DFT results

Mg2NiN2 [C2/m], +3% biaxial strain in the (001) plane | r²SCAN | electronic density of states near the Fermi level (within about 0.2 eV) 0.118 states/eV per atom | elastic strain energy 16.02 meV atom⁻¹ | avg. in-plane stress (+ = tension) 6.801 GPa
PtCu3 [Cmmm, #65] | optPBE-vdW | electronic density of states near the Fermi level (within about 0.2 eV) 0.333 states/eV per atom | average electron speed at the Fermi level 7.065 10⁵ m/s
IrAgCu6 [P4/mmm] | AM05 | electronic density of states near the Fermi level (within about 0.2 eV) 0.525 states/eV per atom
tungsten diarsenide [C2/m, #12], (001) plane strained biaxially by +0.5% | SCAN | electronic density of states near the Fermi level (within about 0.2 eV) 0.355 states/eV per atom
Pt7Mg [Fm-3m] | HISS (remark: doubtful) | electronic density of states near the Fermi level (within about 0.2 eV) 0.707 states/eV per atom
HfCu6Ga [P4/mmm], on the lattice of HfRh6Ga | LDA | electronic density of states near the Fermi level (within about 0.2 eV) 0.617 states/eV per atom
ZrRu3B [Pm-3m, #221] | mBEEF | electronic density of states near the Fermi level (within about 0.2 eV) 0.396 states/eV per atom
Ru2PtGa4 [I4/mmm, #139] | HSE | electronic density of states near the Fermi level (within about 0.2 eV) 0.282 states/eV per atom | GH 83.31 GPa | Young's modulus E in the Hill approximation 217.0 GPa | elastic modulus C11 281.1 GPa | elastic modulus C12 127.2 GPa | elastic modulus C13 136.1 GPa
CaFe2Si2 [I4/mmm, #139], +1% axial strain in the [100] direction | SCAN+rVV10 | electronic density of states near the Fermi level (within about 0.2 eV) 0.410 states/eV per atom | spin polarization near the Fermi level 49.10 % | largest on-site spin moment 2.154 Bohr magnetons | elastic strain energy 1.226 meV atom⁻¹ | σ (uniaxial, tension positive) 1.068 GPa
CuSi2 [P4/mmm, #123] | HSE | electronic density of states near the Fermi level (within about 0.2 eV) 0.233 states/eV per atom | average electron speed at the Fermi level 12.95 10⁵ m/s
TaNbSi [Fmmm, #69] | GGA-PBEsol | electronic density of states near the Fermi level (within about 0.2 eV) 0.626 states/eV per atom | GH 110.6 GPa | Young's modulus E in the Hill approximation 283.2 GPa | Poisson's ratio νH in the Hill approximation 0.281 | longitudinal wave speed cL in a polycrystal 5.875 km s⁻¹ | transverse wave speed cT in a polycrystalline solid 3.244 km s⁻¹
MoIr [P4/mmm, #123] | r²SCAN+rVV10 | electronic density of states near the Fermi level (within about 0.2 eV) 0.469 states/eV per atom | average electron speed at the Fermi level 7.789 10⁵ m/s | direction-averaged Drude plasma frequency 7.628 eV | in-plane Drude plasma frequency 7.875 eV | free-carrier plasma energy in the c direction 7.106 eV | orientation-averaged ρλ product 7.509 10⁻¹⁶ Ω m²
VAu4 [I4/m, #87] | r²SCAN (remark: not the ground state) | electronic density of states near the Fermi level (within about 0.2 eV) 0.585 states/eV per atom | spin polarization near the Fermi level 49.86 % | largest on-site spin moment 2.233 Bohr magnetons [measured: ordered moment = 1 μB (for V, pulsed-field magnetization)]
MgZr4InC2 [P-6m2] | OFR2 | electronic density of states near the Fermi level (within about 0.2 eV) 0.589 states/eV per atom
TiNi2Al3 [P4/mmm, #123], same cell size and shape as CoNi2Al3 | MS-PBEl | electronic density of states near the Fermi level (within about 0.2 eV) 0.434 states/eV per atom
BaAl2GaSi [I4mm, #107] | vdW-DF3-opt2 | electronic density of states near the Fermi level (within about 0.2 eV) 0.434 states/eV per atom
ZrPtGa [P63/mmc, #194], +1.5% axial strain in the [11-20] direction | r²SCAN | electronic density of states near the Fermi level (within about 0.2 eV) 0.532 states/eV per atom | σ (uniaxial, tension positive) 3.238 GPa
Y3GaSe2 [Immm], -2% biaxial strain in the (001) plane | r²SCAN | electronic density of states near the Fermi level (within about 0.2 eV) 0.191 states/eV per atom | elastic strain energy 9.054 meV atom⁻¹ | avg. in-plane stress (+ = tension) -3.032 GPa
CaTiIr2 [P4/mmm, #123] | PBEsol+SOC | electronic density of states near the Fermi level (within about 0.2 eV) 0.419 states/eV per atom
Ru3Zn [Pmmm, #47] | HSE | electronic density of states near the Fermi level (within about 0.2 eV) 0.613 states/eV per atom | average electron speed at the Fermi level 5.598 10⁵ m/s | GH 131.5 GPa | Young's modulus E in the Hill approximation 339.9 GPa | Poisson's ratio νH in the Hill approximation 0.292 | longitudinal wave speed cL in a polycrystal 6.252 km s⁻¹
ordered Zr0.5Ti0.5As [P-3m1, #164] | AM05 | electronic density of states near the Fermi level (within about 0.2 eV) 0.710 states/eV per atom
WTa2Al [P42/mmc, #131] | HSE | electronic density of states near the Fermi level (within about 0.2 eV) 0.864 states/eV per atom
Ti3MoCu2 [P4/mmm] | SG4 | electronic density of states near the Fermi level (within about 0.2 eV) 1.179 states/eV per atom
W2Ti2CuAl3 [P4mm] | LAK | electronic density of states near the Fermi level (within about 0.2 eV) 0.805 states/eV per atom
ScPd6Sb [P4/mmm, #123] | HSE | electronic density of states near the Fermi level (within about 0.2 eV) 0.294 states/eV per atom
Y2LuAuZn2 [P-3m1, #164] | HSE12 | electronic density of states near the Fermi level (within about 0.2 eV) 0.533 states/eV per atom
NbHfC [P3m1, #156], same cell size and shape as NbWC | LDA | electronic density of states near the Fermi level (within about 0.2 eV) 0.699 states/eV per atom | average electron speed at the Fermi level 3.658 10⁵ m/s
AgNi4Sn [F-43m, #216], same cell size and shape as AgCu4Sn | r²SCAN | electronic density of states near the Fermi level (within about 0.2 eV) 1.137 states/eV per atom
ordered TiZnIn0.5Ga0.5 [P-6m2, #187] | rVV10 | electronic density of states near the Fermi level (within about 0.2 eV) 0.366 states/eV per atom
titanium monofluoride [R-3m, #166], under an applied pressure of 1.5 GPa | LDA | electronic density of states near the Fermi level (within about 0.2 eV) 0.333 states/eV per atom | average electron speed at the Fermi level 1.671 10⁵ m/s
Hf3GaN2 [Immm, #71] | HISS+SOC | electronic density of states near the Fermi level (within about 0.2 eV) 0.208 states/eV per atom
HfAg5 [P4/mmm, #123], (001) plane strained biaxially by +1% | r²SCAN+SOC | electronic density of states near the Fermi level (within about 0.2 eV) 0.548 states/eV per atom | avg. in-plane stress (+ = tension) 0.691 GPa